First-principles data

Task: estimate the r²SCAN result for Al1 Zr8 (space group I4/mmm).
Answer: mean atomic volume 22.4 Å³/atom

Task: estimate the r²SCAN+rVV10 result for GeSe2 (space group Fdd2).
Answer: mean atomic volume 29.2 Å³/atom

Task: estimate the r²SCAN+rVV10 result for Hg4Te3Se (space group P-4m2).
Answer: mean atomic volume 33.3 Å³/atom

Task: estimate the r²SCAN+U result for Co10 O27 Sr12 (space group P1).
Answer: mean atomic volume 13.3 Å³/atom

Q: What does r²SCAN give for O9 P3 Sb1 (space group Cc)?
A: The mean atomic volume is 14.9 Å³/atom.

Task: estimate the r²SCAN result for Sr3Lu4O9 (space group R3).
Answer: mean atomic volume 15.3 Å³/atom

Task: estimate the GGA-PBEsol result for Hg2 Sr3 (space group P4/mbm).
Answer: mean atomic volume 34.9 Å³/atom

Task: estimate the r²SCAN result for Na2 Pd1 Sr3 (space group Cmmm).
Answer: mean atomic volume 42.1 Å³/atom

Task: estimate the r²SCAN result for Cr5SiB2 (space group I4/mcm).
Answer: mean atomic volume 10.4 Å³/atom

Task: estimate the r²SCAN result for Ba1 Li4 P2 (space group R$\bar{3}$m).
Answer: mean atomic volume 19.2 Å³/atom

Task: estimate the r²SCAN result for Li2SrNb2O7 (space group Cmcm).
Answer: mean atomic volume 11.7 Å³/atom
When it is measured, the volume is 11.74 Å³/atom (diffraction).

Task: estimate the r²SCAN result for Ga1 Ta1 Zn2 (space group P4/mmm).
Answer: mean atomic volume 14.8 Å³/atom

Task: estimate the HSE result for Dy2 S5 Zr1 (space group Pnma).
Answer: mean atomic volume 20.1 Å³/atom

Q: What does r²SCAN+rVV10 give for Ca1 Ga2 O8 Si2 (space group P$\bar{1}$)?
A: The mean atomic volume is 13.1 Å³/atom.

Task: estimate the r²SCAN+rVV10 result for Cl6 Ir1 Tl3 (space group P2$_{1}$/c).
Answer: mean atomic volume 27.4 Å³/atom

Q: What does r²SCAN+rVV10 give for scheelite-type CaZnF$_{4}$?
A: The mean atomic volume is 12.4 Å³/atom.
When CaZnF4 (I41/a) is measured, the volume is 13.00 Å³/atom (diffraction).

Q: What does r²SCANh give for ZnAlAsS (space group P3m1)?
A: The mean atomic volume is 21.3 Å³/atom.

Q: What does r²SCAN give for Hf1 S1 Si1 (space group P4/nmm)?
A: The mean atomic volume is 16.6 Å³/atom.
Measurements on Hf1 S1 Si1 (P4/nmm) find a volume of 16.52 Å³/atom (diffraction).

Task: estimate the r²SCAN+U result for Ca1 O2 V1 (space group Fd$\bar{3}$m).
Answer: mean atomic volume 11.6 Å³/atom

Q: What does r²SCAN give for Ru5 Sc4 Ta1 (space group P4/mmm)?
A: The mean atomic volume is 16.2 Å³/atom.

Task: estimate the r²SCAN+rVV10 result for MoB2 (space group P63/mmc).
Answer: mean atomic volume 9.5 Å³/atom
When MoB2 (P6/mmm) is measured, the volume is 8.36 Å³/atom (diffraction).

Task: estimate the r²SCAN result for Ho4S3 (space group R-3m).
Answer: mean atomic volume 22.5 Å³/atom

Q: What does r²SCAN give for LaZnPO (space group P4/nmm)?
A: The mean atomic volume is 18.1 Å³/atom.

Q: What does GGA-PBEsol give for Au1 Ga3 Y2 (space group P3m1)?
A: The mean atomic volume is 20.1 Å³/atom.